Calculated properties

PET-OMat-S (machine-learned potential) run on Rh2In3 [P-3m1], at 16 GPa finished: V/N = 17.7 Å3/atom
GGA-PBEsol run on HgBiOSe [C2] (remark: without LO-TO splitting) finished: maximum zone-center phonon frequency (no LO-TO splitting) = 439 1/cm
vdW-DF run on Rb3VO4 [P-43m] finished: formation enthalpy = -2.42 eV per atom
AM05 run on TiVSi [P4/nmm] finished: formation enthalpy = -0.74 eV per atom
MACE-MPA-0 (machine-learned potential) run on B1 scandium monoselenide (remark: without LO-TO splitting) finished: maximum zone-center phonon frequency (no LO-TO splitting) = 193 1/cm
GGA-PBEsol run on cubic RhNi3Si8 [Pm-3m] (remark: doubtful) finished: ΔH_mix relative to NiSi2 (Fm-3m) and RhSi2 (Fm-3m) = -21.96 meV per atom
r²SCAN run on tetragonal SnCdK2S4 [I-42m] finished: formation enthalpy = -1.05 eV per atom
HISS run on chalcopyrite copper indium ditelluride finished: V/N = 30.2 Å3/atom; vs measured: volume 29.33 Å³/atom (diffraction)
GGA-PBEsol run on orthorhombic AlTi5 [Cmmm] finished: V/N = 16.3 Å3/atom
r²SCAN run on tetragonal VMgGe [P4/nmm], at 2 GPa finished: unit-cell parameter a = 3.801 Å, c lattice constant = 6.764 Å, mass density = 5.025 g/cm3, average nearest-neighbour interatomic distance = 2.620 Å, shortest V–neighbor distance in the first coordination shell = 2.562 Å, distance from vanadium to the furthest atom in its first coordination sphere = 2.991 Å
GGA-PBEsol run on orthorhombic cobalt monogermanide (CoGe) [Pnma], -2% biaxial strain in the (010) plane (remark: without LO-TO splitting) finished: maximum zone-center phonon frequency (no LO-TO splitting) = 310 1/cm
TPSS run on tetragonal CdSiSb2 [I-42d] (remark: doubtful: the gap is so narrow that the bands may be inverted) finished: electron effective mass m* = 0.02 m₀